1. monoclinic gallium sesquisulfide [Cc, no. 9], uniaxially strained by -1.5% along [010]: PET-OMat-S (machine-learned potential) (remark: without LO-TO splitting) highest phonon wavenumber at q = 0 (without LO–TO splitting) 387 cm^-1; vs expt.: unstrained Ga2S3 (Cc): highest zone-centre phonon = 411 cm⁻¹ (powder, infrared spectroscopy)
2. Ag2InSnSb2 [R3m, no. 160], uniaxially strained by -0.75% along [0001]: PET-OMat-S (machine-learned potential) energy relative to the unstrained structure 0.133 meV per atom, uniaxial stress (tension positive) -0.195 GPa